crystal  symmetry  case  functional  remark  result  experimental value
zirconium ditelluride  -  sheet, +0.75% equibiaxial in-plane strain  rSCAN  -  DOS within ~0.2 eV of EF 0.269 states/eV per atom  -
Li2SrSnS4  I-42m  at 2 GPa  PBEsol  -  average volume per atom 20.7 Å3/atom  Li2SrSnS4 (I-42m) at ambient pressure: volume 21.94 Å³/atom (296 K, diffraction)
Hf1 O8 Ti2 V1  P-4m2, tetragonal  +2.4% isotropic strain within the (001) plane  PBEsol  -  DOS within ~0.4 eV of EF 0.279 states/eV per atom; degree of spin polarisation around EF 76.96 %; highest spin moment of any atom 0.835 Bohr magnetons; mean in-plane normal stress in the tension-positive convention 7.074 GPa  -
F2 I1 Na1 O2  Cmcm, orthorhombic  -  HSE06@PBE  -  computed Eg (direct) 5.873 eV  -
C1 Cr1 Mo3 N3  Pm, monoclinic  pressure: 3 GPa  SCAN  -  DOS within ~0.2 eV of EF 0.518 states/eV per atom  -
WMoN2  C2/m  +1% uniaxial strain along [010]  PBE  -  strain energy per atom 1.377 meV per atom; uniaxial stress (tension positive) 4.910 GPa  -
ordered Si0.5Sn0.5  Pm-3m, cubic  -  r2SCAN  -  average volume per atom 21.1 Å3/atom  -
MoSSe  P-3m1  -  PBE+D3(BJ)  -  D_calc 6.212 g/cc; average nearest-neighbour interatomic distance 2.444 angstrom; lattice parameter a 3.211 angstrom; lattice parameter c 12.40 angstrom; average nearest-neighbor distance at the 6-coordinate Mo site 2.463 angstrom  -
Mn2AsBr  R3m  -  r2SCAN+rVV10  -  DOS within ~0.2 eV of EF 0.357 states/eV per atom; mean Fermi velocity ⟨vF⟩ 3.758 10⁵ m/s; highest spin moment of any atom 3.764 Bohr magnetons  -
Cu1 In2 O4  Fd-3m, cubic  -  MACE-MPA-0 (machine-learned potential)  -  longitudinal sound velocity vl (polycrystalline) 5.075 km/s; transverse elastic wave velocity in the polycrystal 2.534 km/s; elastic-constant Debye temperature TD 358.1 K  -
LiOH  P4/nmm  -0.8% uniaxial strain along [110]  PBEsol+D3(BJ)-ATM  -  average volume per atom 8.2 Å3/atom  unstrained LiOH (P4/nmm): volume 9.08 Å³/atom (diffraction)
Co1 Lu1 Ni1 O4  R3m, rhombohedral  -  PBE  -  average volume per atom 11.6 Å3/atom  -
Ni1 Sb1 Sc1  F-43m, cubic  lattice parameters set to ScPtSb values  PBEsol  -  highest spin moment of any atom 0.000 Bohr magnetons  -
chromium monotelluride  Fm-3m, cubic  -  PBE  -  lattice parameter a 5.722 angstrom; D_calc 6.368 g/cc; average nearest-neighbour interatomic distance 2.861 angstrom  -
ordered CdSe0.5Te0.5  R3m, rhombohedral  -  PBE  -  formation energy from the elements -0.49 eV atom⁻¹  -
Hf1 S1 Se1  P2/m, monoclinic  -0.5% [001] uniaxial strain  PET-OMat-S+D3(BJ) (machine-learned potential)  without LO-TO splitting  highest-frequency Γ mode without LO–TO splitting 313 cm⁻¹  -
Mo1 Se1 Te1  R3m, rhombohedral  -  GW (G0W0@PBE)  -  computed Eg (direct) 1.710 eV  -
YRh3C  Pm-3m  +3% uniaxial strain along [111]  PBEsol  -  average volume per atom 14.2 Å3/atom  -
Ge2SSe  Pmn21  -0.5% biaxial strain in the (010) plane  GLLB-SC  -  reciprocal of the direction-averaged inverse hole effective mass 0.302 m0  -
Sn2ZrTiO6  Pmm2  -  LDA  doubtful: the result may have an error that comes from the set-up or the analysis  CBM effective mass 0.50 m0  -
As1 Sb3 Se1 Te5  Cm, monoclinic  -  PBE+D3(BJ)  -  average volume per atom 29.2 Å3/atom  -
Al1 As2 Ga5 P4  Cm, monoclinic  -1.5% isotropic strain within the (100) plane  PBEsol  -  lattice parameter a 17.19 angstrom; unit cell dimension b 3.841 angstrom; lattice parameter c 7.686 angstrom; D_calc 4.360 g/cc; average nearest-neighbour interatomic distance 2.359 angstrom; minimum first-shell coordination distance d_min of As 2.414 angstrom  -
PbSeO3  P21/m  +1.6% biaxial strain in the (001) plane  LDA  -  lowest zone-center optical phonon frequency (negative if imaginary) 49.84 cm⁻¹  -
GaAlSb2  P-4m2  -  PBEsol  -  compression modulus 54 GPa  -
Fe3 Hg1 Ni4  Pmmm, orthorhombic  -  PET-OMat-S (machine-learned potential)  -  formation energy from the elements 0.09 eV atom⁻¹  -
Lu4 O12 Ti3  R-3, rhombohedral  pressure: 4 GPa  r2SCAN  -  (V − V0)/V0 -2.302 %  -
Al1 Li1 Y6  P-6m2, hexagonal  -  PBE  -  compression modulus 40 GPa  -
In1 Sc1 Se3  I-4m2, tetragonal  +1.5% isotropic strain within the (001) plane  PBEsol  -  lattice parameter a 3.928 angstrom; lattice parameter c 17.10 angstrom; D_calc 4.993 g/cc; average nearest-neighbour interatomic distance 2.616 angstrom; minimum first-shell coordination distance d_min of In 2.552 angstrom; maximum distance from In to its first-shell neighbors 2.552 angstrom  -
As2 Fe1 Ni1 O8  Pc, monoclinic  -  PBE+U  -  net spin moment 0.17 μB/atom  -
lanthanum aluminate  Imma, orthorhombic  -3% isotropic strain within the (001) plane  PET-OMat-S (machine-learned potential)  -  average volume per atom 10.7 Å3/atom  unstrained LaAlO3 (Pm-3m): volume 11.08 Å³/atom (diffraction)
Nb1 O6 Sr2 Ti1  P4/mmm, tetragonal  pressure: 3 GPa  PBEsol  -  average volume per atom 12.2 Å3/atom  -
ordered Hf0.5Ti0.5Sb0.5P0.5  P-6m2, hexagonal  P3m1-ordered, unlike-pair fraction 5%  PBE  -  D_calc 8.092 g/cc; average nearest-neighbour interatomic distance 2.605 angstrom; lattice parameter a 3.730 angstrom; lattice parameter c 25.82 angstrom  -